Computed values

Task: estimate the r2SCAN result for Ca4GdO(BO3)3 (Cm).
Answer: Gd spin moment 6.84 μB

As measured, Ni2NbSn (Fm-3m) has a volume of 14.74 Å³/atom (diffraction).
Q: What does B3LYP give for full-Heusler Ni2NbSn?
A: The cell volume per atom is 15.0 Å3/atom.

As measured, Ba2YGaTe5 (Cmc21) has a band gap of 1.08 eV (powder, diffuse reflectance).
Task: estimate the HSE06 with spin-orbit coupling result for Ba2YGaTe5 (Cmc21) (on the r2SCAN+rVV10 structure).
Answer: calculated minimum direct band gap 0.82 eV

Q: What does rev-vdW-DF2 give for hcp Tc?
A: The C33 is 567 GPa, the C44 is 131 GPa and the C66 is 135 GPa.